First-principles data

When orthorhombic NiPtFe₂Mn₂ (Amm2, orthorhombic) is calculated with PBEsol (remark: doubtful), the magnetic moment is 0.20 μB/atom.
When hexagonal GaCo₃Mg₂ (10-10) (P6₃/mmc, hexagonal) (d_slab = 12.6 Å) is calculated with HSE06 (remark: doubtful: it includes the strain energy of another functional's geometry), the surface formation energy is 1.39 J/m².
We ran r2SCAN on tetragonal AuHfN (100) (I4/mmm, tetragonal) (d_slab = 3.9 Å) and found that its calculated minimum direct energy gap is 1.135 eV.
We ran HSEsol on monoclinic Ni₄PdCo (C2/m, monoclinic) and found that its density of states within about 0.4 eV of the Fermi energy is 0.235 states/eV per atom, its spin polarization ratio near the Fermi energy is -14.14 % and its maximum atom-resolved spin moment is 2.106 Bohr magnetons.
When Sb on the Nb site in fergusonite lanthanum niobate (C2/c, monoclinic) (1 of 4 replaced) is calculated with LDA (remark: doubtful: the cell's symmetry or starting geometry may have kept it from a lower structure), the calculated largest gap near E_F is 3.406 eV and the calculated E_LUMO − E_HOMO is 3.406 eV. In the lab, LaNbO4 (C2/c) shows an optical gap of 4.35 eV (from a fit that allows for excitons, at an unstated temperature, by diffuse reflectance, on a powder).
We ran r2SCAN on a neutral Cl monovacancy in rhombohedral TlO₃Cl (R3m, rhombohedral) (calculated in a cell of 35 atoms) (remark: doubtful: the cell's symmetry or starting geometry may have kept it from a lower structure) and found that its mean radial displacement of the defect's first coordination shell (positive outward) is -0.282 Å and its displacement d_max of the most displaced host atom is 0.554 Å.
We ran r²SCAN+rVV10 on I on the Se site in monoclinic ordered GeS₁.₅Se₀.₅ (Cm, monoclinic) (doped with 16.7% iodine) and found that its total magnetic moment per cell is 1 Bohr magnetons and its maximum atom-resolved spin moment is 0.122 Bohr magnetons.
When tetragonal Zn₂Ca₂Sr (I4/mmm, tetragonal) is calculated with OFR2, the density of states within about 0.4 eV of the Fermi energy is 0.927 states/eV per atom.